DFT (PBE) run on B2 RuTi in Pm-3m, cubic finished: electronic DOS in a window of about ±0.2 eV centered on the Fermi energy = 0.255 states/eV per atom, ⟨v_F⟩ = 7.328 10⁵ m/s, polarization-averaged intraband plasma energy = 4.973 eV, (ρλ)_avg over directions = 14.47 10⁻¹⁶ Ω m²
DFT-LDA run on blue gold (AuIn2) finished: electronic DOS in a window of about ±0.2 eV centered on the Fermi energy = 0.340 states/eV per atom, ⟨v_F⟩ = 11.61 10⁵ m/s
r2SCAN meta-GGA run on CNTaZr in P3m1, trigonal finished: electronic DOS in a window of about ±0.2 eV centered on the Fermi energy = 0.196 states/eV per atom, ⟨v_F⟩ = 5.081 10⁵ m/s
DFT (PBEsol) run on hexagonal PdTe finished: electronic DOS in a window of about ±0.2 eV centered on the Fermi energy = 0.472 states/eV per atom, ⟨v_F⟩ = 6.005 10⁵ m/s, polarization-averaged intraband plasma energy = 5.929 eV, ħω_p,c = 6.802 eV, (ρλ)_avg over directions = 9.485 10⁻¹⁶ Ω m², (ρλ)_ab = 11.74 10⁻¹⁶ Ω m²
AM05 run on FNa2 in P-3m1, trigonal finished: electronic DOS in a window of about ±0.2 eV centered on the Fermi energy = 0.156 states/eV per atom, ⟨v_F⟩ = 8.281 10⁵ m/s
MS2 run on B6La in Pm-3m, cubic finished: electronic DOS in a window of about ±0.2 eV centered on the Fermi energy = 0.130 states/eV per atom
DFT (PBEsol) run on Li in Im-3m, +0.8% biaxial strain in the (001) plane finished: electronic DOS in a window of about ±0.2 eV centered on the Fermi energy = 0.479 states/eV per atom, ⟨v_F⟩ = 8.360 10⁵ m/s, polarization-averaged intraband plasma energy = 6.728 eV, basal-plane Drude plasma energy ħω_p = 6.716 eV, ħω_p,c = 6.751 eV, (ρλ)_avg over directions = 9.384 10⁻¹⁶ Ω m² [expt.: unstrained Li (Im-3m): plasma energy 6.4 eV (by fitting optical data), plasma energy 6.4 eV (Drude fit to optical data)]
DFT (PBE) run on GePdRu in F-43m, cubic finished: electronic DOS in a window of about ±0.2 eV centered on the Fermi energy = 0.810 states/eV per atom, ⟨v_F⟩ = 4.513 10⁵ m/s
optB88-vdW run on Ti2TaC2N in P-3m1, on the lattice of Hf2TaC2N finished: electronic DOS in a window of about ±0.2 eV centered on the Fermi energy = 0.409 states/eV per atom
DFT-LDA run on L12 TiPd3 in Pm-3m finished: electronic DOS in a window of about ±0.2 eV centered on the Fermi energy = 0.542 states/eV per atom, ⟨v_F⟩ = 2.147 10⁵ m/s
LAK run on C2HfTa in R-3m, rhombohedral, constrained to the TaNbC2 lattice finished: electronic DOS in a window of about ±0.2 eV centered on the Fermi energy = 0.234 states/eV per atom, ⟨v_F⟩ = 8.696 10⁵ m/s
DFT (PBE) run on VB2 in P6/mmm, on the lattice of TaB2 finished: electronic DOS in a window of about ±0.2 eV centered on the Fermi energy = 0.584 states/eV per atom, ⟨v_F⟩ = 3.799 10⁵ m/s, polarization-averaged intraband plasma energy = 5.250 eV, basal-plane Drude plasma energy ħω_p = 4.949 eV, ħω_p,c = 5.806 eV, (ρλ)_avg over directions = 7.573 10⁻¹⁶ Ω m²